Computed values

Calculations on Ca$_{2}$AgAuP$_{2}$ (P$\bar{6}$m2, no. 187) with PBE yield a density of 5.828 g/cm³, a mean distance to the nearest neighbour of 2.720 Å, a lattice constant a of 4.314 Å, a lattice constant c of 7.902 Å and a mean distance from the Ca site to its 12 nearest neighbours of 3.179 Å.
With LDA, we obtain for ordered W$_{0.75}$Mo$_{0.25}$SSe (Pm, no. 6) (-1.5% [010] uniaxial strain) (remark: doubtful) a mean electron mass of 0.59 electron masses.
Calculations on InBi (F-43m) with PBEsol yield a volume of 38.0 Å³ per atom. When InBi (P4/nmm) is measured, the volume is 29.88 Å³/atom (diffraction).
With PBEsol, we obtain for ordered Hf$_{0.5}$Zr$_{0.5}$O$_{2}$ (P2$_{1}$/m, no. 11) (-1% (001) biaxial strain) a longest distance from Hf to its first shell of neighbours of 2.073 Å and a strain normal to the (001) plane of 0.800 %.
With PBE+D3, we obtain for ordered LiGa$_{0.5}$Al$_{0.5}$O$_{2}$ (C2/m, no. 12) (+2% (001) biaxial strain) an energy relative to the unstrained cell of 5.312 meV/atom and a mean in-plane stress, positive in tension of 4.742 GPa.
Calculations on defect chalcopyrite HgGa$_{2}$Se$_{4}$ (I$\bar{4}$, no. 82) (+2% biaxial strain in (001), no Poisson relaxation) with r2SCAN yield a mean electron mass of 0.14 electron masses.
Calculations on ordered Sn$_{0.125}$Ge$_{0.125}$Si$_{0.75}$ (R3m, no. 160) (+1.2% (0001) biaxial strain) with PBE yield a lattice constant a of 8.084 Å, a lattice constant c of 9.705 Å, a density of 3.264 g/cm³, a mean distance to the nearest neighbour of 2.428 Å, a shortest distance from Ge to its first shell of neighbours of 2.459 Å and a longest distance from Ge to its first shell of neighbours of 2.591 Å.
With r2SCAN, we obtain for Ni (Fm-3m) a density of states within about 0.2 eV of the Fermi level of 1.298 states/eV per atom, a mean Fermi velocity of 3.389 10⁵ m/s, a spin polarisation near the Fermi level of -78.08 %, a shear modulus (Hill average) of 105.7 GPa, a Young's modulus (Hill average) of 272.3 GPa and an elastic constant C11 of 302.8 GPa. As measured, it has a shear modulus of 80 GPa, a Young's modulus of 215 GPa (purity above 98%) and a C11 of 251 GPa (298 K).